Computed values

At the HSE level, the Mn₂LaSiN (1 0 0) surface in Cmcm (7.6 Å thick film) (remark: not the ground state) shows a density of electronic states g(E) within roughly 0.2 eV on either side of the Fermi level of 0.268 states/eV per atom, a near-E_F spin polarization of 13.81 % and a max. atomic spin moment m_s of 3.142 Bohr magnetons.
According to PBEsol+DMFT, MoW₂Ta in Fm3̄m has a maximum long-time d-shell magnetic moment in the paramagnetic phase of 0.000 Bohr magnetons and a largest unscreened (instantaneous) d-shell local moment of 1.731 Bohr magnetons.
According to PET-OMat-S+D3(BJ) (machine-learned potential), a neutral Se-on-S antisite in Mo2SSe3 in P3m1 (24-atom cell, from the pure elements) has a defect formation energy of 0.45 eV.
At the LDA level, O at the C position (O_C) in TaTiC₂ in I4₁/amd (1-in-16 replacement) shows a density of electronic states g(E) within roughly 0.4 eV on either side of the Fermi level of 0.279 states/eV per atom.
According to GGA-PBEsol, a slab model of the (0001) surface of CoRu₄ (approximately 11 Å thick, {111} in cubic notation, with copper replacing the outermost ruthenium) (remark: doubtful) has a magnetic moment of 0.30 μB/atom.
According to HSE, Cu₅RuTi₆ in Cm has a density of electronic states g(E) within roughly 0.4 eV on either side of the Fermi level of 0.524 states/eV per atom.
At the PBEsol+DMFT level, As at the S position (As_S) (site 2 of 4) in W₃NbS₄Te₄ in Pm (1-in-8 replacement) shows a maximum long-time d-shell magnetic moment in the paramagnetic phase of 0.161 Bohr magnetons and a largest unscreened (instantaneous) d-shell local moment of 1.702 Bohr magnetons.
According to GGA-PBEsol, a neutral Sr interstitial (Srᵢ) in SrLi₂Se₂ in P3̄m1 (30 atoms per supercell, pure elements as reference) has a defect formation energy of 2.37 eV.
According to GGA-PBEsol, Pt at the Co position (Pt_Co) (next to 4 Al, 4 Co and 4 Ta) in Al₃Co₃Ta₂ in P4̄m2 (1-in-12 replacement) has a density of electronic states g(E) within roughly 0.4 eV on either side of the Fermi level of 0.955 states/eV per atom, a near-E_F spin polarization of -1.79 % and a max. atomic spin moment m_s of 0.793 Bohr magnetons.
According to GGA-PBEsol, Pt at the Ni position (Pt_Ni) (next to 12 Ni) in ZnNi₇ in Fm3̄m (1-in-28 replacement) (remark: doubtful) has a total magnetization of the cell of 13.09 Bohr magnetons.
At the HSE level, a slab model of the (010) surface of Cs₂Se (dicesium selenide) (~10 Å thick, outermost Cs replaced by K) shows an IP of 3.73 eV.
According to HSE, YPt₂B₂C (yttrium platinum borocarbide) in I4/mmm has a formation energy from the elements of -0.72 eV/atom.
According to r²SCAN, Rh₃Co₂RuMoTa in Pm has an average bond length from Co to its 12 closest atoms of 2.659 Å and an average bond length from Rh to its 12 closest atoms of 2.666 Å.
According to r²SCAN, Te substituting for Ga in wurtzite GaN in P63mc (1 in 18) has a total magnetization of the cell of 1 Bohr magnetons and a max. atomic spin moment m_s of 0.176 Bohr magnetons.
At the optB88-vdW level, Rb₂PdI₆ (rubidium hexaiodopalladate(IV)) in Fm3̄m shows a calculated gap between the highest occupied and lowest unoccupied levels of 0.015 eV.
According to GGA-PBEsol, BaPdAuGe2 in Cmme has a density of electronic states g(E) within roughly 0.4 eV on either side of the Fermi level of 0.508 states/eV per atom.
According to GGA-PBEsol, PdTiGe in P6̄m2 has a lowest optical phonon frequency at Γ (imaginary shown as negative) of 88.31 cm^-1.
According to HISS, the GdKS₂ (112̄0) surface in R3̄m (8.1 Å thick film) has a max. atomic spin moment m_s of 7.009 Bohr magnetons.
According to SevenNet-0 (machine-learned potential), a neutral S vacancy (V_S) (site 1 of 3) in Sn₃TiS₆Se₂ in C2 (24 atoms per supercell, pure elements as reference) has a defect formation energy of 0.70 eV.
According to r2SCAN+D3(BJ), ordered TiTa₀.₅Nb₀.₅Te in P4mm has a density of 8.259 g cm⁻³, a ⟨d_NN⟩ of 2.824 Å, an average bond length from Nb to its 14 closest atoms of 3.066 Å and an average bond length from Ta to its 14 closest atoms of 3.069 Å.
According to r²SCAN, Ir at the vanadium position (Ir_V) in high-pressure delta-divanadium pentoxide (1-in-8 replacement) has a total magnetization of the cell of 2 Bohr magnetons and a max. atomic spin moment m_s of 0.776 Bohr magnetons.
At the r²SCAN level, C at the N position (C_N) (site 2 of 6) in NbTiZr₄N₆ in P3m1 (1-in-24 replacement) shows an a of 3.187 Å, a mean distance between the dopant and its 6 nearest neighbours of 2.265 Å and a relative change in volume per atom of 0.416 %.
According to EAM (force field), Co4Fe4PdPt3Ni4 in C2/m has a volume per atom of 11.9 Å3/atom.
At the r2SCAN+D3(BJ) level, the ordered Mg₀.₄Cd₀.₆S₀.₆Te₀.₄ (112̄0) surface in R3m (6.4 Å thick film) shows an E_surf of 0.50 J/m2.
According to LDA, a neutral Si interstitial (Siᵢ) in CoHfSi in Pnma (24 atoms per supercell, pure elements as reference) (remark: doubtful: it includes the strain energy of another functional's geometry) has a defect formation energy of 2.08 eV.
According to HSE, the Au₄BaAs₂ (0 1 0) surface in C2/m (13.2 Å thick film) has a calculated lowest direct band-gap energy E_dir of 0.169 eV.
At the r²SCAN level, enargite Cu₃AsS₄ shows an a of 7.375 Å, a cell parameter along the b axis of 6.407 Å and a c of 6.127 Å. As measured, Cu3AsS4 (Pmn21) has a = 7.413, b = 6.44, c = 6.158 Å (diffraction, on the paper's own axes).
According to GGA-PBEsol, the Ga₄Sc₂La (1 0 0) surface in Immm (4.1 Å thick film) has a density of electronic states g(E) within roughly 0.2 eV on either side of the Fermi level of 1.284 states/eV per atom.
At the r²SCAN level, GaAsO₄ (gallium(III) arsenate) in C222₁ shows a formation energy from the elements of -1.64 eV/atom. Measurements on GaAsO4 (P3121) find a formation enthalpy of -240.6 kcal/mol (298 K).
According to GGA-PBEsol, a neutral Mg vacancy (V_Mg) in ordered Mg₀.₂₅Cd₀.₂₅Zn₀.₅O in P4̄2m (32-atom simulation cell) has a calculated maximum bandgap in the neighbourhood of the Fermi energy of 0.917 eV and a calculated gap between the highest occupied and lowest unoccupied levels of 0.000 eV.
At the PET-OMat-S (machine-learned potential) level, Al₃Ir₆Y₂B in P6̄m2 shows a maximum zone-centre phonon frequency ω_max of the modelled cell of 529.3 cm^-1.
At the r²SCAN level, Sn at the In position (Sn_In) (12-fold site) in In₃Cu₂Ag₇ in Pm (1-in-9 replacement) shows a substitutional energy of 0.28 eV.